CH3F2NOS (P-1, no. 2) (under 1 GPa) was studied in r²SCAN+D3(BJ), where its volume per atom equals 10.3 Å3/atom.
Within DFT-PBEsol, Ag3SiTe4 (I-42m) is found to have a density of states N(E) averaged over approximately EF ± 0.2 eV of 0.597 states/eV per atom.
Y3Tl (Pm-3m, no. 221) (+1.5% (111) biaxial strain, out-of-plane dimension fixed) was studied in DFT (r2SCAN), where its softest optical mode frequency at q = 0 (negative if unstable) equals 74.87 1/cm.
Within MACE-MPA-0 (machine-learned potential), K5AgO2Te (P4/mmm, no. 123) is found to have a bulk modulus B0 of 23 GPa.
Within DFT (r2SCAN), Sr2Ti2Sb2OF2 (I4/mmm, no. 139) is found to have a density of states N(E) averaged over approximately EF ± 0.2 eV of 0.406 states/eV per atom.
In5AsSb4 (R3m, no. 160) (under biaxial strain of +1.5% in the (0001) plane) was studied in DFT-PBEsol, where its density of states N(E) averaged over approximately EF ± 0.2 eV equals 0.060 states/eV per atom, its energy relative to the unstrained structure equals 4.113 meV/atom and its average in-plane stress (tensile positive) equals 1.292 GPa.
CrCo2Ni9 (P4/mmm, no. 123) was studied in MACE-MPA-0 (machine-learned potential), where its c44 equals 137.5 GPa, its Hill-averaged Poisson ratio equals 0.282, its vL (polycrystal) equals 6.398 km s⁻¹, its polycrystalline transverse sound velocity equals 3.528 km s⁻¹ and its elastic Debye temperature θD equals 525.2 K.
Within MACE-MPA-0 (machine-learned potential), Au3Bi (Pmmn) is found to have a volume per atom of 21.6 Å3/atom.
Within mTASK, TlCdCrBr6 (P312, no. 149) is found to have a maximum atom-resolved spin moment of 3.363 Bohr magnetons.
ScGeNO2 (Imma, no. 74) was studied in SevenNet-l3i5+D3(BJ) (machine-learned potential), where its volume per atom equals 10.1 Å3/atom.
stannite Cu2HgSnSe4 (I-42m, no. 121) (under biaxial strain of +2% in the (001) plane) was studied in PET-OMat-S (machine-learned potential), where its energy relative to the unstrained structure equals 3.193 meV/atom and its average in-plane stress (tensile positive) equals 1.001 GPa.
Within TASK, SnPbSeTe (P4/nmm, no. 129) (under biaxial strain of -0.75% in the (001) plane) (remark: doubtful) is found to have a RI at 589 nm of 4.139 and a k (589 nm) of 3.018.
Within hybrid DFT (HSE06), YSeH (P-6m2) is found to have a theoretical minimum direct energy gap of 2.752 eV and a median ħω of optical transitions of 6.188 eV.
Ge5Si4C3 (Pm, no. 6) (strained +3.6% in shear between [001] and [010]) was studied in vdW-DF2, where its density of states N(E) averaged over approximately EF ± 0.4 eV equals 0.066 states/eV per atom.
Experimentally, KNaNb2O6 (alloy, Amm2) has an electronic permittivity of 4.8 (99% dense, 295 K, oscillator fit to infrared reflectivity and THz spectra). Experimentally, Na0.5K0.5NbO3 (alloy, Amm2) has a refractive index of 2.23 (film, at 670 nm, along c, 298 K, approximate value, waveguide refractometry). Within DFT-PBEsol, KNaNb2O6 (Cm, no. 8) is found to have a softest optical mode frequency at q = 0 (negative if unstable) of 54.70 1/cm, an average high-frequency dielectric constant of 5.505 and a polarization-averaged long-wavelength refractive index of 2.346.
CsRbAg6Te4 (C2/m, no. 12) ([001] axis strained uniaxially by +0.8%) was studied in hybrid DFT (HSE06), where its average electron effective mass equals 0.77 m_0.